Computed values

Task: estimate the derived from a search for surface states (r2SCAN+rVV10) result for rock-salt barium telluride (Fm3̄m, No. 225).
Answer: share of the crystal's semilocal gap that the face keeps 97 %

Task: estimate the DFT-r2SCAN result for a neutral N vacancy in Zr2InN (R-3m) (N-rich).
Answer: formation energy 4.31 eV

Q: What does DFT-r2SCAN give for K₂MgWO₂(AsO₄)₂ (P1, No. 1)?
A: The formation energy is -2.07 eV per atom.

Task: estimate the DFT-r2SCAN result for CrSb2 (Pnnm).
Answer: calculated band gap 0.00 eV
When it is measured, the band gap is 0.07 eV (marcasite).

Q: What does DFT-r2SCAN give for Ta₂Ge (I4/mmm, No. 139)?
A: The density is 14.16 g/cm³, the energy above competing phases is 206 meV/atom, the cohesive energy is 6.78 eV/atom and the states at Fermi level is 0.39 per eV per atom.

Task: estimate the r2SCAN+rVV10 result for YAlSe₃ (P2₁/c, No. 14).
Answer: volume 26.6 Å³ per atom

Task: estimate the DFT-r2SCAN result for the point defect Sᵢ in Ti₈GaC₄ (I4/m, No. 87).
Answer: binding energy of one added S atom 1.48 eV, volume that one added S atom takes up 16.5 Å³ and change of the cell's net moment with one S atom added 0.00 μB

Task: estimate the DFT-HSE06 result for CaTi₂O₅ (Pmmn, No. 59).
Answer: energy of the cheapest swap of two unlike atoms 2.65 eV

Task: estimate the DFT-HSE06 result for monazite-type bismuth phosphate.
Answer: calculated least direct gap 5.43 eV and calculated band gap with spin-orbit coupling 4.63 eV
Experiment gives BiPO4 (P21/c) a band gap of 4.49 eV (powder, diffuse reflectance).

Q: What does DFT-r2SCAN give for Hf₃SnO₈ (P2, No. 3)?
A: The flatness of the equilibrium shape is 1.1, the share of the equilibrium shape on its main form of face is 30 % and the sphericity of the equilibrium shape is 0.93.

Q: What does DFT-r2SCAN give for Hf₂₆Zr₁₃BN₂₆ (R3, No. 146) (spin polarization neglected)?
A: The formation energy is -1.60 eV per atom.

Q: What does r2SCAN+rVV10 give for ordered ZnTe₀.₂₅S₀.₇₅ (Pmn2₁, No. 31)?
A: The calculated band gap is 2.30 eV.